Simulation summary

With DFT (PBE), we obtain for a (010) slab of Hf1 Si2 Ti1 (P21/m) (7.4 Å film) a work function φ of 3.7 eV.
With r²SCAN+rVV10, we obtain for a (110) slab of Co1 Ge6 Ni1 Ru1 (Imm2) (13.1 Å film) a work function φ of 4.8 eV.
Calculations on a (110) film of CuAl (about 10 Å thick, with Bi for the outermost Al) with DFT (PBE) yield a work function φ of 3.5 eV.
With DFT (PBE), we obtain for a (10-11) slab of Ge1 P3 (R-3m) (5.1 Å film) a work function φ of 4.0 eV.
With DFT (PBEsol), we obtain for the (001) surface of MoFe2B4 (Immm) (6.3 Å film) a work function φ of 4.6 eV.
Calculations on a freestanding sheet of Hf1 S1 Te1 (P3m1) (1 layer) with r²SCAN+rVV10+SOC yield a work function φ of 4.7 eV.
Calculations on a freestanding sheet of Mo2 Se3 Te1 with revPBE (remark: doubtful) yield a work function φ of 4.5 eV.
With DFT (PBEsol), we obtain for a (100) slab of Ge1 Ni1 Pd1 (P4/nmm) (5.4 Å film) a work function φ of 4.7 eV.
With DFT (PBEsol), we obtain for a (010) slab of Al6 Ta1 Ti1 (C2/m) (3.8 Å film) a work function φ of 4.3 eV.
With DFT (r2SCAN), we obtain for a (11-20) slab of Ag1 Al3 Cu1 (P3m1) (4.2 Å film) a work function φ of 4.5 eV.
With AM05, we obtain for a neutral hafnium monovacancy (V_Hf) (next to 4 S and 2 Se) in a sheet of Hf1 S1 Se1 (36-atom cell) a work function φ of 6.2 eV.
Calculations on a (110) slab of rock-salt TaC (9.5 Å film) with revPBE yield a work function φ of 3.8 eV. In experiments on TaC (Fm-3m), the work function is 3.8 eV.
Calculations on a (11-20) slab of Bh CoPt (P-6m2) (5.4 Å film) with DFT (LDA) yield a work function φ of 5.3 eV.
With DFT (LDA), we obtain for a (111) slab of Au1 Sn2 (Fm-3m) (15.4 Å film) a work function φ of 4.3 eV.
Calculations on a (10-11) slab of Co1 Fe4 (R-3m) (6.2 Å film) with DFT (PBEsol) (remark: doubtful) yield a work function φ of 4.8 eV.
Calculations on the (110) surface of Ru2IrNi2Al5 (P4mm) (4.2 Å film) with DFT (PBE) yield a work function φ of 4.9 eV.
Calculations on a (001) slab of fcc Fe (3.5 Å film) with DFT (PBE) (remark: not the ground state) yield a work function φ of 4.7 eV. In experiments on Fe (γ, Fm-3m), the work function is 4.31 eV (thermionic).
With DFT (LDA), we obtain for a freestanding sheet of Nb1 Se2 (P63/mmc) (2 layers) a work function φ of 5.8 eV. As measured, Nb1 Se2 (P63/mmc) has a work function of 5.9 eV.
With DFT (PBE), we obtain for a (010) slab of Co1 Ge3 Pd2 Ti3 (Amm2) (17.2 Å film) a work function φ of 3.9 eV.
With PBE+rVV10L, we obtain for the (001) surface of beta-MoGe2 (I4/mmm) (16.4 Å film) a work function φ of 4.4 eV.
With DFT (LDA), we obtain for a (010) slab of Hf1 N3 Nb1 Zr1 (Imm2) (4.5 Å film) a work function φ of 2.7 eV.
Calculations on a (010) slab of C3 Mo1 Si2 (Imm2) (4.8 Å film) with DFT (PBEsol) yield a work function φ of 5.4 eV.
Calculations on a (001) slab of B31 NiSi (13.8 Å film) with DFT (LDA) yield a work function φ of 4.7 eV. Experimentally, NiSi (Pnma) has a work function of 4.82 eV.
With DFT (PBEsol), we obtain for a (10-10) slab of C1 N2 Ti3 (P-3m1) (10.5 Å film) a work function φ of 3.5 eV.
Calculations on a (11-20) slab of N2 Ru1 Zr1 (R-3m) (6.6 Å film) with DFT (PBE) yield a work function φ of 4.0 eV.
With DFT (PBE), we obtain for a (101) slab of Si1 Ta2 (I4/mcm) (3.9 Å film) a work function φ of 3.9 eV.
With DFT (PBE), we obtain for a (110) slab of Hf1 N2 Zr1 (P4/mmm) (4.6 Å film) a work function φ of 2.8 eV.
Calculations on a freestanding sheet of As1 Br1 Mo1 (R3m) (2 layers) with DFT (LDA) (remark: doubtful) yield a work function φ of 5.9 eV.
Calculations on a (0001) slab of α-Co (P63/mmc) (17.8 Å film) with DFT (PBEsol) yield a work function φ of 5.1 eV. Experimentally, it has a work function of 5.2 eV (single crystal, (0001) face, angle-resolved photoemission).
With DFT (PBEsol), we obtain for the (100) surface of beta-Sn (I41/amd) (11.7 Å film) a work function φ of 4.1 eV. As measured, it has a work function of 4.4 eV ((100) face).
With r²SCAN+D3(BJ), we obtain for a (100) slab of rutile IrO2 (9.1 Å film) a work function φ of 6.1 eV.
Calculations on silicon incorporated on the antimony sublattice (Si_Sb) in a sheet of Sb2 Te3 (25% Si) with SCAN yield a work function φ of 4.9 eV.